crystal & space group & case & functional & result & experiment \\
\hline
tetragonal Zr8N5 & P-4m2 & - & r²SCAN & E_f -1.6 eV atom⁻¹ & - \\
bcc Li & - & - & GGA-PBEsol & atomic volume 20 Å^3/atom & volume = 21.61 Å³/atom (293 K, diffraction) \\
21R-SiC & - & +0.75% strain applied along the [0001] axis & GFN1-xTB (tight binding) & directionally averaged hole effective mass (harmonic mean) 0.910 m_0 & unstrained SiC (6H, P63mc): hole mass = 1 m_e \\
WReS4 & P-6m2 & at 1.5 GPa & optB88-vdW & magnetic moment per atom 0.0 μ_B/atom & - \\
rhombohedral NaAg4Sb2 & R-3m & - & GGA-PBEsol & atomic volume 22 Å^3/atom & - \\
skutterudite EuFe4Sb12 & - & - & PBE+U & E_f -0.2 eV atom⁻¹ & - \\
monoclinic BiSbS3 & Cm & - & PBE+D3 & atomic volume 25 Å^3/atom & - \\
cubic ordered K0.5Na0.5ZnF3 & Fm-3m & -1.5% strain applied along the [001] axis & SevenNet-l3i5 (machine-learned potential) & strain energy 1.051 meV per atom; σ_uniaxial (tensile > 0) -1.666 GPa & - \\